Calculated properties

1. LuPtCu4 (F-43m): DFT (LDA) volume 13 Å³/atom
2. La3NbO7 (Cmcm), (001)-plane biaxial strain: -1.2%: PET-OMat-S (machine-learned potential) volume 15 Å³/atom; vs experiment: unstrained La3NbO7 (Cmcm): volume 15.01 Å³/atom (diffraction)
3. W3Mo (P2/m), -1.5% [100] uniaxial strain: DFT (LDA) volume 15 Å³/atom
4. ZrMoS4 (P-6m2), (0001)-plane biaxial strain: -0.8%: PBE+D3(BJ) volume 19 Å³/atom